DFT results

Calculations on a (001)-oriented surface of monoclinic AlCuTi₂ in P2₁/m (7.5 Å film) with DFT-r2SCAN yield a surface formation energy of 2.56 J/m^2. Calculations on B2 RuV with r2SCAN+rVV10 (remark: doubtful: a missing or small moment may come from starting with too little spin, or none) yield an atomic volume of 13.2 Å³/atom. As measured, it has a volume of 13.50 Å³/atom (diffraction). Calculations on orthorhombic Hg₂MgS₃ in Imm2 with DFT-HSE06 yield a calculated bandgap energy of 1.50 eV. With DFT-r2SCAN, we obtain for In substituting for Mg (site 2 of 4) in Mg4Cd4Se5Te3 in Pm (1 in 8) (remark: doubtful) a net μ_spin per cell of 0.334 Bohr magnetons and a highest spin moment of any atom of 0.079 Bohr magnetons.